Compound; Space group; System; Functional; Remark; Result; experiment
In2B2PSbAs2; Pm; -; GGA-PBEsol; -; mean atomic volume 20 Å3/atom; -
MgTaPt2; #123; -; r²SCAN; -; enthalpy of formation -0.8 eV per atom; -
SrCuP; #194; lattice fixed to that of BaCuP; HSE; -; lowest ω_opt(Γ) (< 0 if imaginary) 74.80 1/cm; -
Pd3Al; I4/mcm; -; BEEF-vdW; -; mean atomic volume 15 Å3/atom; -
BeCd2ZnSe4; #160; -; GGA-PBEsol; without LO-TO splitting; top zone-centre optical mode 524 1/cm; -
CsAgMgTe2; #119; -; r²SCAN+rVV10; -; calculated smallest valence-to-conduction band gap at the same k-point 2.204 eV; -
TiNb2VN4; #25; -; GGA-PBEsol; -; electron-phonon resistivity at 300 K 27 micro-ohm cm; -
Y2MnRe3Al4C2; #69; lattice fixed to that of Y2MnFe3Al4C2; MACE-MPA-0 (machine-learned potential); without LO-TO splitting; top zone-centre optical mode 1009 1/cm; -
YInO3; Pnma; +0.75% shear strain between [001] and [010]; GGA-PBEsol; -; "ΔE vs. the undeformed cell 0.101 meV/atom; shearing stress (τ) 0.336 GPa"; -
LuSc2N; R-3m; -; HSE; -; "density of electronic states g(E) within roughly 0.2 eV on either side of the Fermi level 1.037 states/eV per atom; mean magnitude of the group velocity on the Fermi surface 2.165 10⁵ m/s; elastic stiffness coefficient c11 117.5 GPa; elastic stiffness coefficient c12 63.73 GPa; elastic stiffness coefficient c13 51.09 GPa; elastic stiffness coefficient c33 130.8 GPa"; -
Li3AgIn2Cl6; #5; -; r²SCAN; -; "harmonic mean of the directional hole effective masses 1.027 m0; ω_max(Γ) of the simulation cell 359.8 1/cm"; -
V6CO2; #162; lattice fixed to that of Ti6CO2; r²SCAN; -; density of electronic states g(E) within roughly 0.2 eV on either side of the Fermi level 0.866 states/eV per atom; -
Ir4NiAu; #123; -; PBEsol+DMFT; -; "largest local d moment surviving at long times in the paramagnet 0.116 Bohr magnetons; largest unscreened (instantaneous) d-shell local moment 1.049 Bohr magnetons; ratio of the quasiparticle effective mass to the band mass 1.087"; -
Ga2BiSb; #115; -; optB88-vdW; -; mean atomic volume 32 Å3/atom; -
BaNb2O6; Pbam; -; HSE; -; mean atomic volume 14 Å3/atom; BaNb2O6 (P21/c): volume = 13.86 Å³/atom (diffraction)
Ba4SbTe2Br; #139; -; r²SCAN; doubtful; electron effective mass m* 0.38 m0; -
SnC2N2Se2; #2; -; r²SCAN+rVV10; -; enthalpy of formation 0.2 eV per atom; -
Ag5In; #12; -; GGA-PBEsol; -; mean atomic volume 17 Å3/atom; -
SrZrSb; I4/mmm; -; HSE; -; "density of electronic states g(E) within roughly 0.2 eV on either side of the Fermi level 0.682 states/eV per atom; Hill shear modulus 31.10 GPa; E_VRH 76.58 GPa; elastic stiffness coefficient c11 88.37 GPa; elastic stiffness coefficient c12 43.19 GPa; elastic stiffness coefficient c13 28.59 GPa"; -
Sn4SiGe3; #156; -; PET-OMAD-S (machine-learned potential); -; mean atomic volume 28 Å3/atom; -
CaSnO3; Cmcm; +2% uniaxial strain along [100], other dimensions held; r²SCAN+D3(BJ)-ATM; -; "ΔE vs. the undeformed cell 5.389 meV/atom; σ (uniaxial, tension positive) 7.005 GPa"; -
K2YScTe4; #10; -; r²SCAN; -; enthalpy of formation -1.6 eV per atom; -
Y4ZnGe3; #123; -; GGA-PBEsol; -; incompressibility 74 GPa; -
RuRh; #123; -; HSE; -; calculated band-gap energy 0.0 eV; -
WMo3; #71; -; r²SCAN; -; "lattice constant a 4.460 angstrom; lattice parameter b 4.466 angstrom; lattice parameter c 6.309 angstrom; crystal density 12.46 g/cc; mean distance to the closest neighbouring atom 2.731 angstrom; average nearest-neighbor distance around Mo (CN = 8) 2.733 angstrom"; -
PdAu2InSb; #156; -; HSE; without LO-TO splitting; top zone-centre optical mode 147 1/cm; -
Ge3Sn3S2Se4; #164; -; GGA-PBEsol; -; incompressibility 61 GPa; -
BaAl2SiSe6; #1; (010) in-plane biaxial strain of +2.4%; PBEsol+D3(BJ); -; calculated band-gap energy 2.5 eV; -
TiFe2Si; Fm-3m; -; r²SCAN; without LO-TO splitting; top zone-centre optical mode 354 1/cm; -
Al2WO6; P-31m; at 10 GPa; GGA-PBEsol; -; mean atomic volume 9 Å3/atom; -
Ba2P; #141; lattice fixed to that of Sr2P; GGA-PBEsol; -; ρ × λ parallel to the c axis 53.70 10⁻¹⁶ Ω m²; -
zirconium monosulfide (ZrS); #129; -; HSE; -; mean atomic volume 18 Å3/atom; volume = 19.88 Å³/atom (diffraction)